Computed values

[mBJ] Cu3In2AlO6 (C2/m): theoretical band-gap energy = 0.86 eV
[rev-vdW-DF2] Hg2Ge (I4_1/amd) (remark: doubtful: it includes the strain energy of another functional's geometry): ΔEf = 0.41 eV atom⁻¹
[PBE+SOC] Ge2SSe, ultrathin sheet: CBM depth below vacuum = 3.33 eV
[PBEsol] MoSe2, ultrathin sheet, +2.4% uniaxial strain in its plane, at right angles to a shortest lattice vector: ionization energy = 5.41 eV
[GFN1-xTB (tight binding)] Ag (Fm-3m): V/N = 18.9 Å³ per atom [expt.: volume 17.05 Å³/atom (293 K, diffraction)]
[MACE-MPA-0 (machine-learned potential)] SrO (P6_3/mmc), started as wurtzite: V/N = 21.1 Å³ per atom [expt.: SrO (Fm-3m): volume 17.19 Å³/atom (298 K, diffraction)]
[SevenNet-0 (machine-learned potential)] PbCd3Te4 (R3m): ΔEf = -0.44 eV atom⁻¹
[PET-OMat-S (machine-learned potential)] In2GaSb3 (P3m1): elastic modulus C44 = 16.49 GPa, Hill-averaged Poisson ratio = 0.286, Vickers hardness (empirical model) = 2.836 GPa, vL (polycrystal) = 3.422 km s⁻¹, transverse wave speed cT in a polycrystalline solid = 1.875 km s⁻¹, elastic-constant Debye temperature TD = 191.3 K
[r²SCAN] Ni2InGe (Fm-3m) (remark: doubtful: the cell is unstable against strain in DFT): elastic modulus C11 = 169.2 GPa, elastic modulus C12 = 128.2 GPa, elastic modulus C44 = -32.03 GPa
[PBE] SnSSe, sheet, on the lattice of WSSe: DOS within ~0.2 eV of EF = 0.634 states/eV per atom
[PBE+D3(BJ)-ATM] Ba2HfZrO6 (P4/mmm): ΔEf = -3.39 eV atom⁻¹
[PBE] TiPd2Hg (Fm-3m) (remark: doubtful: it includes the strain energy of another functional's geometry): ΔEf = -0.35 eV atom⁻¹